Computed values

We ran GGA-PBEsol on trigonal ordered Mg0.5Zn0.5S [P3m1] (remark: without LO-TO splitting) and found that its top zone-centre optical mode is 364 1/cm.
We ran PET-OMAD-S (machine-learned potential) on tetragonal LuLiSn2 [P4/nmm] and found that its formation energy from the elements is -0.48 eV atom⁻¹.
We ran HSE06+D3 on triclinic C10H12P2O4 [P-1] and found that its calculated Eg (direct) is 4.883 eV.
We ran HSE on U3Si [Pm-3m] (remark: doubtful: the k-mesh, or the interpolation on it, may be too coarse) and found that its density of electronic states g(E) within roughly 0.2 eV on either side of the Fermi level is 0.807 states/eV per atom.
When SnCdZn5O7 [R3m] is calculated with GGA-PBEsol, the formation energy from the elements is -1.30 eV atom⁻¹.
We ran PBEsol+SOC on MgCr5O8 [F-43m] and found that its highest spin moment of any atom is 3.471 Bohr magnetons and its largest magnitude of the atomic orbital moment μL is 0.041 Bohr magnetons.
When tetragonal Ga2Te5 [I4/m] is calculated with r²SCAN, the calculated Eg (direct) is 1.338 eV. Measurements on Ga2Te5 (I4/m) find a smallest direct gap of 1.36 eV (film, optical absorption corrected for scattering).
We ran r²SCAN on half-Heusler TiPdGe and found that its G_Hill is 55.13 GPa, its E_VRH is 147.2 GPa, its relative energy vs. the Pnma polymorph is 64.96 meV per atom, its VRH Poisson's ratio is 0.335 and its longitudinal sound velocity vl (polycrystalline) is 5.531 km s⁻¹.
We ran PET-OMat-S (machine-learned potential) on tetragonal MgAg2ZrSe4 [I-4] (at the lattice parameters of MgAg2TiSe4) and found that its G_Hill is 7.48 GPa, its E_VRH is 21.50 GPa, its C11 is 65.23 GPa, its C12 is 53.94 GPa, its C13 is 53.17 GPa and its C33 is 62.07 GPa.
When tetragonal Cu2RhAl3 [P4/mmm] is calculated with v2-sregTM, the density of electronic states g(E) within roughly 0.2 eV on either side of the Fermi level is 0.358 states/eV per atom.
We ran RPA@r²SCAN on rhombohedral PdCu2Li2 [R-3m] and found that its formation energy from the elements is -0.18 eV atom⁻¹.
When ε-Au3In (+1.5% equibiaxial strain in (001)) is calculated with MACE-MPA-0 (machine-learned potential), the V/N is 19.2 Å3/atom. As measured, unstrained Au3In (Pmmn) has a volume of 17.98 Å³/atom (diffraction).
We ran rev-vdW-DF2 on Hf3TiSe8 [R-3m] and found that its bulk elastic modulus is 33 GPa.
We ran PET-OMat-S (machine-learned potential) on hexagonal Cu2SnSb [P-6m2] (remark: without LO-TO splitting) and found that its top zone-centre optical mode is 217 1/cm.
When orthorhombic ordered In0.6Ga0.4As0.6Sb0.4 [Imm2] is calculated with GGA-PBEsol, the formation energy from the elements is -0.13 eV atom⁻¹.
When Ni4VSi3 [Cmm2] is calculated with r²SCAN (remark: without LO-TO splitting), the top zone-centre optical mode is 409 1/cm.